Computed values

Task: estimate the DFT (PBEsol) result for BCu₃S₄ in I4̄2m (remark: without LO-TO splitting).
Answer: highest-frequency Γ mode without LO–TO splitting 631 cm-1

Task: estimate the SevenNet-0 (machine-learned potential) result for FeRuSiZr in F4̄3m (remark: without LO-TO splitting).
Answer: highest-frequency Γ mode without LO–TO splitting 268 cm-1

Q: What does HSE06 hybrid DFT give for AlTa₂ in P6₃/mmc (remark: without LO-TO splitting)?
A: The highest-frequency Γ mode without LO–TO splitting is 366 cm-1.

Q: What does MACE-MPA-0 (machine-learned potential) give for Cd₃STe₃Zn in P3m1 (remark: without LO-TO splitting)?
A: The highest-frequency Γ mode without LO–TO splitting is 256 cm-1.

Q: What does AM05 give for AsKNaRb in F4̄3m (remark: without LO-TO splitting)?
A: The highest-frequency Γ mode without LO–TO splitting is 125 cm-1.

Q: What does HSE06+D3 give for RuO4 in I-42m (at 6 GPa) (remark: without LO-TO splitting)?
A: The highest-frequency Γ mode without LO–TO splitting is 1018 cm-1.

Q: What does PET-MAD-S 1.6 (machine-learned potential) give for Ca₃OSi in Imma (uniaxial strain ε = -2.4% along [010]) (remark: without LO-TO splitting)?
A: The highest-frequency Γ mode without LO–TO splitting is 438 cm-1.

Task: estimate the MACE-MPA-0 (machine-learned potential) result for CdNa₂O₄Zr in I4̄ (remark: without LO-TO splitting).
Answer: highest-frequency Γ mode without LO–TO splitting 675 cm-1

Q: What does DFT (PBEsol) give for CsPb₂RbSTe₂ in Cm (+1.8% shear, axes [001] and [010]) (remark: without LO-TO splitting)?
A: The highest-frequency Γ mode without LO–TO splitting is 235 cm-1.

Q: What does PET-MAD-S 1.6 (machine-learned potential) give for C₄MoRuTi₂ in P2/m (remark: without LO-TO splitting)?
A: The highest-frequency Γ mode without LO–TO splitting is 701 cm-1.

Task: estimate the DFT (PBEsol) result for CoCu₅ in P4/mmm (uniaxial strain ε = +0.75% along [001]) (remark: without LO-TO splitting).
Answer: highest-frequency Γ mode without LO–TO splitting 267 cm-1

Q: What does r2SCAN meta-GGA give for Br₃CsSr in Pnma (remark: without LO-TO splitting)?
A: The highest-frequency Γ mode without LO–TO splitting is 178 cm-1.

Q: What does DFT (PBEsol) give for Cd₃S₃TeZn in P3m1 ((0001) in-plane biaxial strain of -3%) (remark: without LO-TO splitting)?
A: The highest-frequency Γ mode without LO–TO splitting is 325 cm-1.

Task: estimate the r2SCAN meta-GGA result for Bi₂ScV₂Zr in I4mm (same cell size and shape as ScZrV₂Sb₂) (remark: without LO-TO splitting).
Answer: highest-frequency Γ mode without LO–TO splitting 292 cm-1

Q: What does PET-OMAD-S (machine-learned potential) give for GeHfO₃ in R3m (remark: without LO-TO splitting)?
A: The highest-frequency Γ mode without LO–TO splitting is 641 cm-1.

Task: estimate the DFT (PBEsol) result for Sc3Zn2Sn in P4/mmm (remark: without LO-TO splitting).
Answer: highest-frequency Γ mode without LO–TO splitting 223 cm-1

Task: estimate the MACE-MPA-0 (machine-learned potential) result for KScTe₂ in P6₃/mmc (remark: without LO-TO splitting).
Answer: highest-frequency Γ mode without LO–TO splitting 228 cm-1

Q: What does r2SCAN meta-GGA give for CaIr₂Zr₂ in I4/mmm ((001) in-plane biaxial strain of +1.5%) (remark: without LO-TO splitting)?
A: The highest-frequency Γ mode without LO–TO splitting is 232 cm-1.

Task: estimate the PET-OMAD-S (machine-learned potential) result for monoclinic Ag₂CO₃ (remark: without LO-TO splitting).
Answer: highest-frequency Γ mode without LO–TO splitting 1479 cm-1

Q: What does HSE06+D3 give for gamma-InSe in R3m (+1.5% shear, axes [11̄00] and [0001]) (remark: without LO-TO splitting)?
A: The highest-frequency Γ mode without LO–TO splitting is 231 cm-1.
In the lab, unstrained InSe (gamma (layered), R3m) shows a highest zone-centre phonon of 227 cm⁻¹ (Raman).

Q: What does DFT (PBEsol) give for K3Ta2BiO9 in P-3m1 (+2.25% biaxial strain in the (0001) plane) (remark: without LO-TO splitting)?
A: The highest-frequency Γ mode without LO–TO splitting is 828 cm-1.

Task: estimate the DFT (PBEsol) result for BaISe in Immm (remark: without LO-TO splitting).
Answer: highest-frequency Γ mode without LO–TO splitting 280 cm-1

Q: What does PET-OMat-S (machine-learned potential) give for Sb₂V in I4/mcm (remark: without LO-TO splitting)?
A: The highest-frequency Γ mode without LO–TO splitting is 239 cm-1.

Q: What does DFT (PBEsol) give for Mo2RhNi in P4/mmm (remark: without LO-TO splitting)?
A: The highest-frequency Γ mode without LO–TO splitting is 218 cm-1.